First-principles data

## Cu2InGaO4 (P-3m1), +3.38% shear strain between [1-100] and [0001]
DFT (PBEsol) results
lowest optical phonon frequency at Γ (imaginary shown as negative): 41.47 cm-1

## PbSn3S8 (Cmmm)
DFT (PBEsol) results
calculated bandgap: 0.0 eV

## Al5PAs4 (Cm), on the lattice of Ga5PAs4
TPSS results
calculated direct band gap: 1.989 eV

## rock-salt zinc sulphide (Fm-3m)
MACE-MPA-0 (machine-learned potential) results
V/N: 17 Å³/atom
experiment: ZnS (P63mc): volume = 19.81 Å³/atom (diffraction)

## BN (Fmm2), -1% uniaxial strain along [001]
rev-vdW-DF2 results
lattice parameter along the a axis: 2.518 Å
cell length b: 6.543 Å
c lattice constant: 4.301 Å
ρ: 2.326 g/cm3
average nearest-neighbor distance ⟨d_NN⟩: 1.438 Å
shortest N nearest-neighbour distance: 1.438 Å
experiment: unstrained BN (cubic (β), F-43m): density = 3480 kg/m³

## PtSe2 (platinum diselenide), 2D sheet
DFT (r2SCAN) results
lowest optical phonon frequency at Γ (imaginary shown as negative): 178.0 cm-1

## Ga2SeS, 2D sheet, +2% biaxial strain in its plane
DFT (PBEsol) results
remark: doubtful
E_vac − E_CBM: 4.3 eV

## Nb3AsP2 (Cm)
PET-MAD-S 1.6 (machine-learned potential) results
shear modulus (VRH average): 95.84 GPa
VRH Young's modulus: 241.1 GPa
Poisson's ratio ν_H in the Hill approximation: 0.258
longitudinal wave speed c_L in a polycrystal: 6.491 km s⁻¹
transverse wave speed c_T in a polycrystalline solid: 3.708 km s⁻¹
Debye temperature Θ_D from the average sound velocity: 481.9 K

## Zr4S2Se3Te3 (P3m1)
r2SCAN+rVV10 results
formation energy from the elements: -1.3 eV/atom

## HfSSe, 2D sheet, +0.8% biaxial strain in its plane
HSE06@PBE results
calculated bandgap: 1.7 eV

## InGaTe3 (P6_3/mmc)
PET-MAD-S 1.6 (machine-learned potential) results
formation energy from the elements: -0.2 eV/atom

## CaPbTi2O6 (I4mm)
MACE-MPA-0 (machine-learned potential) results
V/N: 14 Å³/atom